Crystal  Symmetry  Case  Theory  Remark  Maximum zone-center phonon frequency (no LO-TO splitting) [cm⁻¹]  measured
WMoRu6  P-6m2  -  DFT (PBEsol)  without LO-TO splitting  244  -
Ga2InAs3  I-4m2  -  GFN1-xTB (tight binding)  without LO-TO splitting  237  -
GeSi7C8  P3m1  -  r2SCAN meta-GGA  without LO-TO splitting  954  -
Ti2Zr  P6/mmm  +1.5% (0001) biaxial strain  SevenNet-0 (machine-learned potential)  without LO-TO splitting  132  -
ordered Ge0.25Si0.75  P2/m  -1.6% (100) biaxial strain  SevenNet-0 (machine-learned potential)  without LO-TO splitting  407  Ge0.25Si0.75 (diamond-type random alloy, Fd-3m): highest zone-centre phonon 502 cm⁻¹ (film, 300 K, Raman scattering)
hexagonal close-packed Ag  -  -  DFT (PBEsol)  without LO-TO splitting  178  -
L12 Ir3Zr  Pm-3m  +0.5% (001) biaxial strain  DFT (PBE)  doubtful: differences from other cells or methods may come from unequal k-meshes, smearings or other settings; without LO-TO splitting  199  -
TaCoAl  Cmmm  -  EAM (force field)  doubtful: it relaxed to a cell whose proportions differ from the given one's by over 8%; without LO-TO splitting  319  -
Co7Si4  P-6m2  -  MACE-MPA-0 (machine-learned potential)  without LO-TO splitting  414  -
defect chalcopyrite In2ZnTe4  -  at 6 gigapascals  PET-OMat-S (machine-learned potential)  without LO-TO splitting  206  In2ZnTe4 (I-4) at ambient pressure: highest zone-centre phonon 171 cm⁻¹ (far-infrared reflectivity)
AlGa2P3  P3m1  +2% (0001) biaxial strain  DFT (PBEsol)  without LO-TO splitting  432  -
Al2BiTiO6  R3  -  SevenNet-0 (machine-learned potential)  without LO-TO splitting  676  -
RbCd4P3  R-3m  on the lattice of KCd4P3  DFT (PBEsol)  without LO-TO splitting  281  -
AuCsSe  Cmcm  uniaxially strained by +1.2% along [100]  DFT (PBE)  without LO-TO splitting  222  -
ZrAl2PbO6  P4/mmm  -  DFT (PBEsol)  without LO-TO splitting  825  -
WTiCN  P3m1  -  PET-MAD-S 1.6 (machine-learned potential)  without LO-TO splitting  713  -
NbMoN2  R-3m  -  DFT (PBE)  without LO-TO splitting  523  -
W2MoS9  Cmmm  -  DFT (PBEsol)  without LO-TO splitting  462  -
SnSSe  -  sheet, strained +1.2% along both in-plane axes  DFT (PBEsol)  without LO-TO splitting  318  -
CsO  Immm  +2% (100) biaxial strain  DFT (PBEsol)  without LO-TO splitting  830  unstrained CsO (Immm): highest zone-centre phonon 742.5 cm⁻¹ (powder, Raman)
SnLa2N2S2  P-6m2  -  PET-MAD-S 1.6 (machine-learned potential)  without LO-TO splitting  508  -
CaSnGe2  P4/mmm  -  PET-OMAD-S (machine-learned potential)  without LO-TO splitting  215  -
BaSrHf2O6  Fm-3m  -  DFT (PBEsol)  without LO-TO splitting  819  -
Al2InLuO6  Cm  -  MACE-MPA-0+D3(BJ) (machine-learned potential)  without LO-TO splitting  772  -